1. NaAg₃HfS₄ (P-43m, cubic), +1.12% shear deformation between [001] and [110]: AM05 calculated smallest direct gap 1.794 eV
2. Li₂HfCl₆ (lithium hafnium chloride) (P-31m, trigonal): DD-r2SCANH calculated smallest direct gap 7.445 eV
3. 3R-WS2 (R3m), +2.25% shear strain between [11-20] and [0001]: DD-RSH-CAM calculated smallest direct gap 2.500 eV; vs observed: unstrained WS2 (3R, R3m): smallest direct gap 2.06 eV (77 K, A exciton transition energy, exciton binding not added)
4. alpha-quartz SiO2 (P3221): HSE06 hybrid DFT calculated smallest direct gap 8.110 eV; vs observed: SiO2 (P42/mnm): optical gap 8.75 eV (single crystal, 290 K, optical absorption threshold)
5. GaAl5P5Sb (P3m1): HSE06 hybrid DFT calculated smallest direct gap 0.921 eV
6. CrVO4-type indium phosphate: DD-RSH-CAM calculated smallest direct gap 7.171 eV
7. HfSe3 (P21/m), +2.25% shear strain between [100] and [010]: HSE06+D3(BJ) calculated smallest direct gap 1.024 eV, energy relative to the unstrained cell 1.205 meV/atom, shear stress 0.753 GPa
8. SrAg₂Te₂ (P-3m1, trigonal), fixed CaAg₂Te₂ cell: r2SCAN meta-GGA calculated smallest direct gap 1.488 eV
9. Zn3Ga3Te2SeI3 (P31m), on the lattice of Hg3Ga3Te2SeI3: r2SCAN+D3(BJ) calculated smallest direct gap 1.547 eV
10. GaAlIn₂SbAs₃ (Pmm2, orthorhombic): r2SCAN meta-GGA calculated smallest direct gap 0.566 eV
11. Ba₂Cd₂O₂SeTe (P3m1, trigonal), fixed Ba₂Zn₂O₂SeTe cell: GGA-PBEsol calculated smallest direct gap 0.977 eV
12. BaMgTl₂Cl₆ (R-3, rhombohedral): r2SCAN meta-GGA calculated smallest direct gap 4.611 eV
13. Rb₂LiAlCl₆ (Fm-3m, cubic): GW (G₀W₀@r2SCAN) calculated smallest direct gap 7.132 eV
14. Ag₂HgGeS₂Se₂ (Fmm2, orthorhombic), fixed Ag₂HgSnS₂Se₂ cell: HSE12s calculated smallest direct gap 0.865 eV
15. Zn₂SSe (P3m1, trigonal), +0.75% uniaxial deformation along [0001]: HLE17 calculated smallest direct gap 2.489 eV
16. chalcopyrite silver gallium selenide (I-42d, tetragonal): r2SCAN0 calculated smallest direct gap 2.299 eV; vs observed: band gap 1.8 eV (chalcopyrite, 298 K, direct)